According to PBEsol, ordered Sn0.5Ge0.5 in P3m1 (uniaxially strained by -3.6% along [0001]) has a V/N of 28 Å³ per atom.
According to MACE-MPA-0 (machine-learned potential), Nd2CuO4 in I4/mmm (-1.5% uniaxial strain along [001]) has a V/N of 14 Å³ per atom. When unstrained Nd2CuO4 (I4/mmm) is measured, the volume is 13.45 Å³/atom (20 K, diffraction).
According to PET-OMat-S (machine-learned potential), Ni2HfTiO6 in R3 (+1.6% isotropic strain within the (0001) plane) has a V/N of 11 Å³ per atom.
According to BLYP+U, Ce2SnO6 in P-3m1 has a V/N of 14 Å³ per atom.
According to PBE, ZrPd5 in F-43m has a V/N of 17 Å³ per atom.
According to SevenNet-l3i5 (machine-learned potential), HgCuAl2O4 in P-6m2 has a V/N of 12 Å³ per atom.
According to MACE-MPA-0 (machine-learned potential), InGaAl2N4 in P-42m (+4.5% biaxial strain in the (100) plane) has a V/N of 12 Å³ per atom.
At the GFN1-xTB (tight binding) level, WMoS2Se2 in P3m1 (-4.5% isotropic strain within the (0001) plane) (remark: doubtful: it relaxed to a cell whose proportions differ from the given one's by over 8%) shows a V/N of 17 Å³ per atom.
At the vdW-DF level, TaTiW2 in Pmmm shows a V/N of 17 Å³ per atom.
At the rigid-ion Morse (force field) level, K2NiF4-type Sr2ZrO4 (at 4 GPa) shows a V/N of 15 Å³ per atom.
According to r2SCAN, In3As2Sb in P3m1 (-0.75% uniaxial strain along [11-20]) has a V/N of 31 Å³ per atom.
According to SevenNet-l3i5 (machine-learned potential), In3Li5O4 in Pm (remark: doubtful: it relaxed to a cell whose proportions differ from the given one's by over 8%) has a V/N of 15 Å³ per atom.
According to EAM (force field), Pd2Au3Ag in C2/m has a V/N of 16 Å³ per atom.
According to MACE-MPA-0+D3(BJ) (machine-learned potential), Cs3BiCl6 (cesium hexachlorobismuthate(III)) in Fm-3m has a V/N of 41 Å³ per atom. In experiments on Cs3BiCl6 (C2/c), the volume is 36.04 Å³/atom (diffraction).
According to AM05, LiC in Immm has a V/N of 12 Å³ per atom. When it is measured, the volume is 11.99 Å³/atom (diffraction).
According to PET-MAD-S 1.6+D3(BJ) (machine-learned potential), β-trigermanium tetranitride in P63/m has a V/N of 12 Å³ per atom.
At the PET-OMat-S (machine-learned potential) level, Cd3Ga8 in Immm shows a V/N of 22 Å³ per atom.
At the LAK level, LiLaMo2O8 in I-4 shows a V/N of 14 Å³ per atom.
According to PBEsol, MnFePd3Ni3 in Pmmm (at 3 GPa) has a V/N of 12 Å³ per atom.
According to r2SCAN, AlTaO4 (aluminum orthotantalate) in Cmmm has a V/N of 10 Å³ per atom. When AlTaO4 (C2/m) is measured, the volume is 11.73 Å³/atom (diffraction).
According to PBE, Al6P5As in R3 has a V/N of 21 Å³ per atom.
At the SevenNet-0 (machine-learned potential) level, Ba2NbZrO6 in P4/mmm (-4.5% biaxial strain in the (100) plane) shows a V/N of 14 Å³ per atom.
At the LDA level, Sn3ZnO4 in R3m (at 0.5 GPa) shows a V/N of 16 Å³ per atom.
According to PBE+D3(BJ), CsCl-type silver monoiodide in Pm-3m has a V/N of 27 Å³ per atom. In the lab, AgI (P6mm) shows a volume of 34.45 Å³/atom (diffraction).